Calculated properties

According to PET-MAD-S 1.6 (machine-learned potential), BaSrPt2Ge6 (Amm2) (-1.5% uniaxial strain along [001]) (remark: without LO-TO splitting) has a highest zone-center phonon of 218 cm⁻¹.

At the r2SCAN+D3(BJ) level, CdAl2S4 (cadmium aluminum sulfide) (R-3m) shows a formation energy of -1.1 eV per atom.

According to TPSS, SiC (carborundum) (C2/m) (-2.4% [100] uniaxial strain) has a volume of 11 Å³ per atom. Experimentally, unstrained SiC (R3m) has a volume of 10.35 Å³/atom (diffraction).

At the HSEsol level, indium gallium aluminum phosphide (InGa3Al3P7) (R3m) (lattice fixed to that of InGa3Al3As7) shows a calculated band gap of 1.4 eV.